DFT results

ordered BaZr0.5Ti0.5O3 (Pmm2), neutral O(i), periodic cell with 40 atoms by HSE06 -> computed max. energy gap near EF 3.941 eV, computed E_gap (HOMO-LUMO) 3.941 eV [observed: undoped BaZr0.5Ti0.5O3 (alloy, Pm-3m): band gap = 3.3 eV (diffuse reflectance)]
O2Si (P1), neutral v(O) (site 4 of 8), periodic cell with 24 atoms by HSE06 -> computed max. energy gap near EF 6.293 eV, computed E_gap (HOMO-LUMO) 6.293 eV [observed: undoped O2Si (amorphous, fused silica): band gap = 9.0 eV (298 K)]
ordered Mg0.5Zn0.5O (Cm), Sn(Zn) (site 2 of 3), on 1 of 6 sublattice sites by PBE0@PBE -> computed max. energy gap near EF 2.512 eV, computed E_gap (HOMO-LUMO) 2.512 eV [observed: Mg0.5Zn0.5O (alloy): band gap = 4.5 eV (film)]
ordered Hg0.5Zn0.5S (R3m) by HSE06 -> computed max. energy gap near EF 1.413 eV, computed E_gap (HOMO-LUMO) 1.413 eV
ordered In0.75Ga0.25Te0.5Se0.5 (P3m1) by HSE06 -> computed max. energy gap near EF 0.980 eV, computed E_gap (HOMO-LUMO) 0.980 eV
ordered In0.25Ga0.25Al0.5Sb (P-4m2), Ge(Sb) (next to 2 Al and 2 In), with 12.5% germanium by r2SCAN+D3(BJ)-ATM -> computed max. energy gap near EF 0.517 eV, computed E_gap (HOMO-LUMO) 0.000 eV
ordered Sc0.75In0.25N (C2/m), C(N) (site 1 of 5), with 6.25% carbon by PBEsol -> computed max. energy gap near EF 0.345 eV, computed E_gap (HOMO-LUMO) 0.000 eV
H2LiN (C2), neutral v(H) (site 1 of 2), periodic cell with 32 atoms by HSE06 (remark: doubtful) -> computed max. energy gap near EF 2.692 eV